We ran r2SCAN on Be16PO15 (space group Cm) and found that its unit-cell edge length a is 8.983 Å, its b is 10.90 Å and its cell parameter along the c axis is 6.559 Å.
When hexagonal Sc6RhAs2 (space group P-62m) is calculated with r2SCAN, the unit-cell edge length a is 7.385 Å, the cell parameter along the c axis is 3.838 Å, the density is 4.787 g/cm3, the mean NN distance is 2.798 Å and the minimum nearest-neighbour distance is 2.669 Å.
We ran r2SCAN on Nb2RuPd5 (space group Pbam) and found that its unit-cell edge length a is 5.612 Å, its b is 11.19 Å and its cell parameter along the c axis is 3.857 Å.
When a Mg atom occupying a Zn lattice site in tetragonal Pt9CuZn2 (space group P4/mmm) (substituted fraction x = 1/8) is calculated with r2SCAN, the unit-cell edge length a is 3.887 Å, the cell parameter along the c axis is 11.66 Å, the mean distance between the dopant and its 12 nearest neighbours is 2.768 Å and the ΔV/V (per-atom volumes) is 0.219 %.
We ran r2SCAN on a Ga atom occupying a Si lattice site in orthorhombic RuNi3Si8 (space group Fmmm) (substituted fraction x = 1/16) and found that its unit-cell edge length a is 7.689 Å, its b is 7.690 Å, its cell parameter along the c axis is 10.95 Å, its mean distance between the dopant and its 10 nearest neighbours is 2.602 Å and its ΔV/V (per-atom volumes) is 0.778 %.
When a Nb atom occupying an In lattice site in chalcopyrite silver indium sulfide (substituted fraction x = 1/10) is calculated with r2SCAN, the unit-cell edge length a is 5.878 Å, the cell parameter along the c axis is 11.36 Å, the mean distance between the dopant and its 4 nearest neighbours is 2.406 Å and the ΔV/V (per-atom volumes) is -0.350 %.
When a Se atom occupying a S lattice site in monoclinic K2Cd2STe2 (space group C2/m) (substituted fraction x = 1/4) is calculated with r2SCAN, the unit-cell edge length a is 14.79 Å, the b is 4.566 Å, the cell parameter along the c axis is 8.290 Å, the mean distance between the dopant and its 2 nearest neighbours is 2.601 Å and the ΔV/V (per-atom volumes) is 1.159 %.
We ran HSE06 on a Cl atom occupying an O lattice site (site 4 of 6) in orthorhombic zirconium tungstate (ZrW2O8) (space group Pmn21) (substituted fraction x = 1/32) and found that its unit-cell edge length a is 5.917 Å, its b is 7.340 Å, its cell parameter along the c axis is 9.216 Å, its mean nearest-neighbor distance dNN of the dopant site is 2.348 Å and its ΔV/V (per-atom volumes) is 0.613 %.
We ran r2SCAN on orthorhombic ordered Cd0.2Hg0.6Zn0.2Se (space group Imm2) and found that its unit-cell edge length a is 4.276 Å, its b is 4.276 Å and its cell parameter along the c axis is 30.55 Å.
When tetragonal Ni9Sn2Sb (space group I4/mmm) is calculated with r2SCAN, the unit-cell edge length a is 3.751 Å and the cell parameter along the c axis is 21.42 Å.
We ran r2SCAN on a Ti atom occupying a Hf lattice site (site 2 of 2) in hexagonal SrHf3As4 (space group P63/mmc) (substituted fraction x = 1/18) and found that its unit-cell edge length a is 3.900 Å, its cell parameter along the c axis is 26.52 Å, its mean distance between the dopant and its 6 nearest neighbours is 2.661 Å and its ΔV/V (per-atom volumes) is -0.441 %.
We ran PBEsol on rhombohedral Nb2WCo8Al (space group R3m) and found that its unit-cell edge length a is 4.651 Å and its cell parameter along the c axis is 22.81 Å.
We ran r2SCAN on Nb substituting for Zr in Zr2V3Mn (space group R-3m) (1 in 8) and found that its unit-cell edge length a is 5.260 Å, its cell parameter along the c axis is 11.77 Å, its mean distance between the dopant and its 16 nearest neighbours is 3.008 Å and its ΔV/V (per-atom volumes) is -1.084 %.
When In2Ga2S3Se (space group Cm) is calculated with HSE06+D3, the unit-cell edge length a is 16.55 Å, the b is 3.763 Å, the cell parameter along the c axis is 6.534 Å, the density is 4.481 g/cm3, the mean NN distance is 2.386 Å and the β (conventional cell) is 97.41 °.
We ran PBEsol on NbWMn4 (space group P-3m1) and found that its unit-cell edge length a is 4.703 Å, its cell parameter along the c axis is 7.737 Å, its density is 11.13 g/cm3, its mean NN distance is 2.450 Å and its minimum nearest-neighbour distance is 2.278 Å.
When tetragonal Ir3RhIn4 (space group I4/mmm) is calculated with r2SCAN, the unit-cell edge length a is 4.588 Å, the cell parameter along the c axis is 12.68 Å, the density is 14.17 g/cm3, the mean NN distance is 2.782 Å and the minimum nearest-neighbour distance is 2.780 Å.
We ran r2SCAN on monoclinic rubidium tetrachloroaurate (RbAuCl4) (space group C2/c) and found that its unit-cell edge length a is 12.42 Å, its b is 5.888 Å and its cell parameter along the c axis is 9.979 Å. In experiments on it, b = 5.902 Å (crystal structure determination, on the paper's own axes).
When orthorhombic ordered Sn0.5GeSi1.5N4 (space group Imm2) is calculated with r2SCAN, the unit-cell edge length a is 5.730 Å, the b is 5.773 Å and the cell parameter along the c axis is 8.137 Å.
We ran HSE06 on Rb2N3I (space group P4/mbm) and found that its unit-cell edge length a is 6.343 Å, its cell parameter along the c axis is 8.174 Å, its density is 3.432 g/cm3, its mean NN distance is 2.273 Å and its minimum nearest-neighbour distance is 1.169 Å.
When trigonal Hf2TiV2S10 (space group P-3m1) is calculated with r2SCAN+rVV10, the unit-cell edge length a is 3.462 Å and the cell parameter along the c axis is 28.65 Å.
We ran r2SCAN on a Ni atom occupying a Cu lattice site in monoclinic Ti3CuAl2 (space group P2/m) (substituted fraction x = 1/4) and found that its unit-cell edge length a is 4.844 Å, its b is 5.502 Å, its cell parameter along the c axis is 6.875 Å, its mean distance between the dopant and its 12 nearest neighbours is 2.758 Å and its ΔV/V (per-atom volumes) is -0.557 %.
When tetragonal PdCu2In (space group P4/mmm) is calculated with r2SCAN, the unit-cell edge length a is 3.900 Å and the cell parameter along the c axis is 3.825 Å.
When orthorhombic Sr5Ga2Sn (space group Fmmm) is calculated with r2SCAN, the unit-cell edge length a is 12.00 Å, the b is 12.00 Å and the cell parameter along the c axis is 15.98 Å.
When a Se atom occupying a Ge lattice site in chalcopyrite-type zinc germanium phosphide (Se doping level: 25%) is calculated with r2SCAN, the unit-cell edge length a is 5.483 Å, the cell parameter along the c axis is 10.91 Å, the mean distance between the dopant and its 4 nearest neighbours is 2.529 Å and the ΔV/V (per-atom volumes) is 3.049 %.